Simulation summary

compound; space group; system; method; atomic volume [Å³/atom]; experiment
β-HgS; -; -; LDA; 24.8; volume 25.05 Å³/atom (diffraction)
Cd2TiSnO6; R3; biaxial ε∥ = +2%, (0001) plane; PET-OMAD-S (machine-learned potential); 12.6; -
Ga2AlN3; P3m1; biaxial ε∥ = -0.8%, (10-10) plane; PET-MAD-S 1.6 (machine-learned potential); 10.9; -
In2AlGaO6; R3; -; PBE; 11.3; -